Computed values

According to r2SCAN+rVV10, rhombohedral CsKAs [R-3m, No. 166] has a formation energy of -0.51 eV per atom.

According to DFT (r2SCAN), hexagonal ScNbB4 [P6/mmm, No. 191] has a modulus of elasticity in shear of 243 GPa and an elastic modulus of 547 GPa.

According to r2SCAN+rVV10, orthorhombic Fr4SF2 [Cmmm, No. 65] has a mean refractive index change per unit pressure of 31.73 10⁻³ per GPa, a maximum stress-optic constant C of 53.97 per TPa, a maximum acousto-optic figure of merit M2 for longitudinal waves of 104.95 10⁻¹⁵ s³/kg and a highest value of the Brillouin figure n⁷p²/(ρv) of 734 10⁻⁹ m² s/kg.

According to HSE06+D3, tetragonal CdZnTe2 [I-42d, No. 122] has a formation energy of -0.50 eV per atom.

According to DFT (r2SCAN), tetragonal Nd2SbO [P4/nmm, No. 129] (remark: 4f moments left out) has a magnetic moment of 0.00 μ_B/atom.

At the Boltzmann equation in the hybrid HSE06 level, monoclinic MoO(SO4) [P2_1/m, No. 11] (temperature: 100) (remark: without scattering by spins) shows a mean phonon thermal conductivity at 100 K from Boltzmann transport with the HSE06 hybrid functional of 11.09 W/mK, a κL along the lowest-κ direction at 100 K (HSE06, BTE) of 6.68 W/mK and a lattice thermal conductivity anisotropy ratio κ_max/κ_min at 100 K (BTE, HSE06) of 2.31.

According to r2SCAN+U, Cu3Co2RhO6 [C2/m] has a cell volume per atom of 10.5 Å³/atom.

At the DFT (r2SCAN) level, rhombohedral TiZn4 [R-3m, No. 166] shows a cell volume per atom of 14.7 Å³/atom.

At the r2SCAN+rVV10 level, the (100) surface of tetragonal Rb4O [I4/mmm, No. 139] shows a work function φ of 2.00 eV.

According to r2SCAN+rVV10, FeOCl-type titanium nitride iodide has a compression modulus of 48 GPa.

At the Boltzmann equation in r2SCAN+U level, FeV2O6 [C2/c] (temperature: 300) (remark: without scattering by spins) shows a r2SCAN+U direction-averaged lattice thermal conductivity κL at 300 K of 2.47 W/mK, a lattice thermal conductivity along the least conductive direction at 300 K (BTE, r2SCAN+U) of 2.01 W/mK and a lattice thermal conductivity anisotropy κ_max/κ_min at 300 K (r2SCAN+U, BTE) of 1.68.

At the DFT-PBEsol level, hexagonal TiGe2 (titanium digermanide) [P6_222, No. 180] shows a density of 6.91 g/cm³, an E_compound − E_competing phases of 11 meV atom⁻¹ and a total density of states (TDOS) at EF of 0.45 per eV per atom. Measurements on TiGe2 (TiSi2 type, Fddd) find a density of 6.69 g/cm³ (X-ray).

At the DFT (r2SCAN) level, cubic Co25Ni4 [I-43m, No. 217] shows a modulus of elasticity in shear of 63 GPa and an elastic modulus of 171 GPa.

According to r2SCAN+rVV10, monoclinic Tl2Hg3Cd3Sn2As2Se12 [C2, No. 5] has a cell volume per atom of 28.6 Å³/atom.

According to G0W0 from r2SCAN, wolframite-type gallium orthotantalate has a Nv*K* (electrons, G_0W_0) of 2.1, a minimum eigenvalue of the G0W0 electron effective mass tensor of 0.62 m₀, a maximum eigenvalue of the G0W0 electron effective mass tensor of 1.52 m₀, an assured G₀W₀ conduction-band complexity factor of 2 and an assured DOS mass md* for electrons from G₀W₀ of 1.55 m₀.

At the DFT (r2SCAN) level, rhombohedral LaZnO [R-3m, No. 166] shows a CIELAB a* − b* of -3.0.

According to DFT (r2SCAN), CrFe3Si4 [Im-3m] has a modulus of elasticity in shear of 98 GPa and an elastic modulus of 261 GPa.

According to TASK, hexagonal HgGa2Si4Se2 [P6_3/mmc, No. 194] has a theoretical difference between the minimum direct gap and the fundamental gap with the TASK functional of 0.28 eV.

At the hybrid DFT (HSE06) level, rhombohedral Pb2HfTiO6 [R3m, No. 160] shows a cell volume per atom of 13.3 Å³/atom.

According to r2SCAN+rVV10, the (101) surface of W5Mo [Cmmm] has a surface energy of 4.00 J/m2.

According to DFT (r2SCAN), Sc17Ti18N36 [C2/m] has a cell volume per atom of 10.4 Å³/atom.

At the hybrid DFT (HSE06) level, orthorhombic TlCuThTe3 [Pnma, No. 62] shows a formation energy of -0.88 eV per atom.

According to DFT (r2SCAN), PbBi [P63/mmc] has a magnetic moment of 0.00 μ_B/atom.

At the DFT (r2SCAN) level, monoclinic Sc6Ir2O [P2_1/c, No. 14] shows an intrinsic resistivity at 300 K of 225.6 μΩ-cm.

According to DFT (r2SCAN), tetragonal Ag2GaBSe4 [I-4, No. 82] has a theoretical Eg^dir of 1.38 eV.

According to r2SCAN+U, Ti2NbO6 [C2/m] has a cell volume per atom of 10.9 Å³/atom.

At the G0W0 from r2SCAN level, rhombohedral B6Sb [R-3m, No. 166] (start: r²SCAN) shows a smallest direct quasiparticle gap from G0W0 on top of r2SCAN of 3.37 eV and an offset of the smallest direct gap above the band gap in G0W0 starting from r2SCAN of 0.26 eV.

According to DFT (r2SCAN), the (100) surface of monoclinic MgHgSb2 [P2_1/c, No. 14] has a surface energy of 0.33 J/m2.

At the DFT (r2SCAN) level, Pt2Nb3O7 [Pmma] shows a magnetic moment of 0.00 μ_B/atom.

At the DFT (r2SCAN) level, monoclinic SrYMgCoO6 [Pc, No. 7] shows a density of 5.34 g/cm³, a cohesive energy of 5.44 eV per atom and a total density of states (TDOS) at EF of 0.051 per eV per atom.

At the r2SCAN+rVV10, from the optical spectrum level, hexagonal TaC (tantalum(IV) carbide) [P6_3/mmc, No. 194] shows a free-carrier plasma frequency ωp of 4.30 eV. In the lab, TaC (Fm-3m) shows a plasma energy of 7.9 eV (fit to optical phase data).

According to r2SCAN, at 300 K with vibrations, tetragonal ZnPt2O3 [I-4m2, No. 119] has a vibrationally corrected r²SCAN volume at 300 K of 12.65 Å³/atom.